First-principles data

crystal	space group	case	method	remark	result	experiment
gamma′-trinickel aluminide	Pm-3m, cubic	-	r2SCAN	-	B0 203 GPa	bulk modulus 174 GPa
strontium dinitrate	Pa-3, cubic	-	r2SCAN	-	cell volume per atom 13.0 Å3/atom	volume 13.29 Å³/atom (173 K, diffraction)
beryllium aluminium oxide	Pnma, orthorhombic	-	r2SCAN+rVV10	-	cell volume per atom 8.1 Å3/atom	volume 8.16 Å³/atom (diffraction)
cubic perovskite potassium trifluoromanganate	-	-	r2SCANh	-	shear modulus (isotropic average) 32.5 GPa; polycrystalline Young's modulus E 84.8 GPa; ν_iso 0.306; single-crystal elastic constant C11 134 GPa; single-crystal elastic constant C12 42.5 GPa; single-crystal elastic constant C13 42.5 GPa	shear modulus 30.96 GPa (perovskite, single crystal, 298 K, Hill average of single-crystal constants, ultrasonic pulse), Poisson's ratio 0.294 (cubic perovskite, 298 K, Hill average of single-crystal elastic constants, ultrasonic pulse), C11 114.6 GPa (perovskite, single crystal, 298 K, Brillouin light scattering), C12 40.5 GPa (perovskite, single crystal, 298 K, Brillouin light scattering)
AlVTe2O8	P2_1/c, monoclinic	structure relaxed with r2SCAN+rVV10	r2SCAN0	-	theoretical VBM–CBM gap 4.90 eV	band gap 2.9 eV (UV-vis diffuse reflectance)
monocalcium gallate	Pna2_1, orthorhombic	-	B3LYP	-	optical dielectric constant 3.11	-
CTGS (calcium tantalum gallium silicate)	-	-	HSE06+D3	-	formation enthalpy -2.83 eV atom⁻¹	-
pyrite-type PtSb2	Pa-3	-	r2SCAN0	-	theoretical smallest direct gap 1.00 eV	smallest direct gap 0.4 eV
CsCl-type TmCd	-	-	PBE0	-	formation enthalpy -0.35 eV atom⁻¹	-
tetragonal thallium monoselenide	I4/mcm, tetragonal	-	r2SCAN0	-	θ_Debye 141 K	Debye temperature 180 K (tetragonal)
pyrophanite (manganese metatitanate)	R-3, rhombohedral	-	vdW-DF3-opt2	-	formation enthalpy -2.60 eV atom⁻¹	formation enthalpy -1355.6 kJ/mol (298 K)
tungsten(IV) chloride	C2/m, monoclinic	-	HSE06+D3	-	cell volume per atom 22.6 Å3/atom	-
intermetallic Ce3Pd3Bi4	I-43d, cubic	-	vdW-DF-cx	-	longitudinal wave velocity vl 3.61 km/s; shear sound velocity 1.91 km/s; θ_Debye 219 K	-
orthorhombic lithium indium disulfide	-	-	vdW-DF-cx	-	theoretical VBM–CBM gap 2.24 eV	band gap 3.57 eV (orthorhombic)
caesium nitrate	P3_1, trigonal	-	PBE0	-	theoretical smallest direct gap 6.36 eV	-
P-phase sodium metaniobate	Pbcm, orthorhombic	-	vdW-DF3-opt2	-	formation enthalpy -2.69 eV atom⁻¹	formation enthalpy -1299 kJ/mol, or -2.692 eV/atom (orthorhombic perovskite, powder, 298 K, oxide melt solution calorimetry with thermochemical cycle)
stibnite diantimony trisulfide	-	-	BEEF-vdW	without LO-TO splitting	highest phonon wavenumber at q = 0 (without LO–TO splitting) 331 cm^-1	-
hcp thulium	P6_3/mmc, hexagonal	-	rev-vdW-DF2	-	unit-cell edge length a 3.517 Å; c-axis length 5.459 Å	a = 3.538, c = 5.551 Å (hcp, 298 K)
lead copper oxide PbCu2O2	C2/c, monoclinic	-	r2SCAN0	-	unit-cell edge length a 8.193 Å; b 8.399 Å; c-axis length 5.943 Å; angle β between lattice vectors a and c 132.42 degrees	a = 8.223, b = 8.289, c = 6.015 Å (diffraction, on the paper's own axes)
B1 manganous oxide	-	-	r2SCAN0	-	formation enthalpy -2.13 eV atom⁻¹	formation enthalpy -385.2 kJ/mol (powder, tabulated thermochemical value)
1T-NiTe2	P-3m1	-	optB86b-vdW	-	cell volume per atom 22.6 Å3/atom	volume 22.94 Å³/atom (diffraction)
D023 HfAl3	I4/mmm	-	PBE0	-	cell volume per atom 17.0 Å3/atom	-
rhenium carbide Re2C	P6_3/mmc, hexagonal	-	rev-vdW-DF2	-	formation enthalpy -0.09 eV atom⁻¹	-
olivine-type lithium nickel phosphate	-	-	LAK	-	unit-cell edge length a 10.112 Å; b 5.893 Å; c-axis length 4.688 Å	a = 10.032, b = 5.852, c = 4.678 Å (olivine, powder XRD, on the paper's own axes)